1. Na4GaI3Cl2 (Cm): r2SCAN meta-GGA (remark: doubtful) CBM effective mass 0.90 m_e
2. trigonal CuAu5 (P-3m1): HSE06 hybrid DFT mean atomic volume 17 Å³/atom
3. cubic AuSrBaSb (F-43m): DFT (PBEsol) mean atomic volume 31 Å³/atom
4. FeAl (Cmcm): PBEsol+SOC electronic density of states near the Fermi level (within about 0.2 eV) 0.634 states/eV per atom, maximum atom-resolved spin moment 1.787 μB, magnitude of the largest atomic orbital magnetic moment 0.063 μB [observed: FeAl (Pm-3m): ordered moment = 0 μB (for Fe)]
5. cubic BiNb3 (Pm-3n): MS1 electronic density of states near the Fermi level (within about 0.4 eV) 0.600 states/eV per atom
6. triclinic I8Br3Cl (P1): r2SCAN+D3(BJ) E_f -0.4 eV atom⁻¹
7. monoclinic Ag4SiGeSe6 (Cm), same cell size and shape as Ag4SiGeS6: BLYP electronic density of states near the Fermi level (within about 0.4 eV) 0.092 states/eV per atom
8. hexagonal AlMo2C (P63/mmc), same cell size and shape as Ta2AlC: PET-OMat-S (machine-learned potential) (remark: without LO-TO splitting) ω_max(Γ) 524 cm^-1
9. orthorhombic MoSi2C3 (Imm2): r2SCAN meta-GGA E_f 0.2 eV atom⁻¹
10. cubic AlLiRb2Cl6 (Fm-3m): WC CBM effective mass 0.50 m_e
11. monoclinic HfNb5 (C2/m), under uniaxial strain of -1.5% in the [100] direction, other dimensions fixed: r2SCAN meta-GGA electronic density of states near the Fermi level (within about 0.2 eV) 1.395 states/eV per atom
12. Ca2MoO5 (C2), at 9 GPa: r2SCAN meta-GGA mean atomic volume 14 Å³/atom